Volume: calculated and measured

### Fe2P2O7 (P-1)
| source | value | notes |
|---|---|---|
| experiment | 11.12 Å³/atom | diffraction |
| r²SCAN+U | 11.21 Å³/atom | calculated |
| hybrid DFT (HSE06) | 11.47 Å³/atom | calculated |
| DFT (r2SCAN) | 11.17 Å³/atom | calculated |

### defect chalcopyrite MnGa2Se4
| source | value | notes |
|---|---|---|
| experiment | 24.76 Å³/atom | diffraction |
| DFT (LDA) | 23.25 Å³/atom | calculated |
| DFT (PBEsol) | 24.1 Å³/atom | calculated |
| hybrid DFT (HSE06) | 25.59 Å³/atom | calculated |

### Na2WO4 (Fd-3m)
| source | value | notes |
|---|---|---|
| experiment | 13.59 Å³/atom | 298 K, diffraction |
| DFT (PBE) | 14.09 Å³/atom | calculated |
| DFT (PBEsol) | 13.55 Å³/atom | calculated |
| hybrid DFT (HSE06) | 13.67 Å³/atom | calculated |

### Li3AlN2 (Ia-3)
| source | value | notes |
|---|---|---|
| experiment | 8.87 Å³/atom | diffraction |
| DFT (r2SCAN) | 8.72 Å³/atom | calculated |
| r²SCAN+rVV10 | 8.68 Å³/atom | calculated |